Calculated properties

r2SCAN run on Sc2ZrPd (space group P4/mmm), (110)-oriented surface, t_film = 9.3 Å finished: average distance from each atom to its closest neighbor = 2.818 Å, slab thickness d between the centres of the outermost atoms = 6.910 Å, shortest interatomic distance = 2.712 Å
HSE06 run on MgCe2Si2 (space group P4/mbm) finished: electronic DOS in a window of about ±0.4 eV centered on the Fermi energy = 0.279 states/eV per atom, spin polarization around the Fermi energy = -5.70 %, maximum atom-resolved spin moment = 0.951 Bohr magnetons; vs experiment: ordered moment 1.4 μB (for Ce, at 2 K, by neutron diffraction, on a single crystal)
v2-sregTM run on Zr6PtIn (space group Pm-3) finished: electronic DOS in a window of about ±0.4 eV centered on the Fermi energy = 1.053 states/eV per atom
r2SCAN run on AlSb, Ta_Al, 1 in every 27 substituted finished: substitution energy = 2.85 eV
BEEF-vdW run on Ir3Ga2Al (space group P4/mmm), Si_Ga, 1 in every 8 substituted (remark: doubtful: the average over energy may be far from the value at the Fermi level itself, and can even change the other way) finished: electronic DOS in a window of about ±0.4 eV centered on the Fermi energy = 0.299 states/eV per atom
r2SCAN run on Pd2InF8 (space group C2/m), V_F (q = 0) (site 3 of 3), 33-atom simulation cell (remark: doubtful: the average over energy may be far from the value at the Fermi level itself, and can even change the other way) finished: electronic DOS in a window of about ±0.4 eV centered on the Fermi energy = 0.232 states/eV per atom
r2SCAN run on ordered Cd0.2Hg0.8Te (space group Imm2), (010)-oriented surface, t_film = 11.5 Å finished: IP = 5.15 eV
SCAN+rVV10 run on Y2Pt8P (space group Cm), N_i (q = 0), 33-atom simulation cell finished: electronic DOS in a window of about ±0.4 eV centered on the Fermi energy = 0.410 states/eV per atom
PET-MAD-S 1.6 (machine-learned potential) run on HgPb2Br4 (space group C2/m) finished: E_form = -0.96 eV atom⁻¹
HSE06 run on Cu2CdGeSeTe3 (space group Cm) finished: shortest interatomic distance = 2.417 Å
MS-PBEl run on Ca2Ni4InSb3 (space group P-4m2) finished: electronic DOS in a window of about ±0.4 eV centered on the Fermi energy = 0.534 states/eV per atom
PBEsol run on Ta3Nb2C2N3 (space group P3m1), C_N (q = 0) (next to 6 Nb), vs. pure elements, 40 atoms/cell finished: defect formation enthalpy ΔH_f = 2.25 eV
WC run on Ni2Au2In (space group C2/c), Pb_In, 1 in every 6 substituted finished: electronic DOS in a window of about ±0.4 eV centered on the Fermi energy = 0.680 states/eV per atom
HSE12s run on Hf2Mo2C3 (space group C2/m), (001)-oriented surface, t_film = 15.6 Å finished: electronic DOS in a window of about ±0.2 eV centered on the Fermi energy = 0.351 states/eV per atom
PBEsol run on InAl4As3Sb2 (space group Imm2), (010)-oriented surface, t_film = 8.4 Å finished: IP = 4.92 eV
HSE06+D3(BJ) run on In3Ga5Se4S4 (space group P3m1), Te_Se (site 2 of 4), 1 in every 12 substituted finished: theoretical largest gap near E_F = 1.530 eV, theoretical energy gap between occupied and unoccupied states = 1.530 eV
HISS run on Zr2N2Te (space group P-3m1), Ta_Zr, 1 in every 12 substituted finished: electronic DOS in a window of about ±0.4 eV centered on the Fermi energy = 0.089 states/eV per atom
MACE-MPA-0 (machine-learned potential) run on Ga2NAs (space group Pm), As_N (q = 0) (site 2 of 3), vs. pure elements, 24 atoms/cell finished: defect formation enthalpy ΔH_f = -0.30 eV
r2SCAN run on Cu2CdGeS3Se (space group Cm) finished: theoretical largest gap near E_F = 0.615 eV, theoretical energy gap between occupied and unoccupied states = 0.615 eV
HSE06 run on HfIrAl2 (space group Cmcm), (010)-oriented surface, t_film = 4.8 Å finished: electronic DOS in a window of about ±0.2 eV centered on the Fermi energy = 0.774 states/eV per atom
SOGGA run on spinel Sn3N4 (space group Fd-3m) finished: atomic volume = 13.1 Å^3/atom
PET-OMat-S (machine-learned potential) run on Cu2AsO4 (space group I41/amd), Si substituting for As, 1 in 4 (remark: doubtful: it relaxed to a cell whose proportions differ from the given one's by over 8%) finished: substitution energy = -4.22 eV
r2SCAN run on Y6BS5 (space group C2/m), S_i (q = 0), vs. pure elements, 36 atoms/cell finished: defect formation enthalpy ΔH_f = 0.96 eV
r2SCAN run on KCuH2 (space group I-42d) finished: unit-cell parameter a = 5.340 Å, c lattice constant = 7.479 Å
r2SCAN run on CaMg6Y (space group P4/mmm), Zn_Mg (site 1 of 2), 1 in every 24 substituted finished: unit-cell parameter a = 6.606 Å, c lattice constant = 4.719 Å, average distance from the dopant site to its 12 nearest neighbors = 3.261 Å, per-atom volume change ΔV/V_0 = -1.380 %
HISS run on Ga2SnI6 (space group R3) finished: theoretical energy gap = 2.96 eV
SevenNet-l3i5+D3(BJ) (machine-learned potential) run on CuAsO4 (space group I41md) finished: Voigt–Reuss–Hill shear modulus = 60.03 GPa, Young's modulus E in the Hill approximation = 162.9 GPa, elastic constant C11 = 303.4 GPa, elastic constant C12 = 47.60 GPa, elastic constant C13 = 177.6 GPa, elastic constant C33 = 419.4 GPa
PBEsol run on CrRh3 (space group I4/mmm), (100)-oriented surface, t_film = 3.7 Å finished: electronic DOS in a window of about ±0.2 eV centered on the Fermi energy = 1.530 states/eV per atom, spin polarization around the Fermi energy = 26.42 %, maximum atom-resolved spin moment = 1.236 Bohr magnetons
SCAN+rVV10 run on Ti3AuAl2 (space group Cmmm) (remark: doubtful: it includes the strain energy of another functional's geometry) finished: E_form = -0.58 eV atom⁻¹
r2SCAN run on MgBeSe2 (space group I-42d), Sb_Se, 1 in every 16 substituted finished: unit-cell parameter a = 5.666 Å, c lattice constant = 10.83 Å, average distance from the dopant site to its 2 nearest neighbors = 2.407 Å, per-atom volume change ΔV/V_0 = 1.891 %
GAM run on α-PbO2 (space group Pbcn), (010) surface, 11.9 Å film finished: theoretical minimum direct band gap = 0.317 eV
HSE06 run on ordered Zr0.75Ti0.25N (space group I4/mmm), V_Zr (q = 0) (site 1 of 2), vs. pure elements, 32 atoms/cell (remark: doubtful: it includes the strain energy of another functional's geometry) finished: defect formation enthalpy ΔH_f = 3.33 eV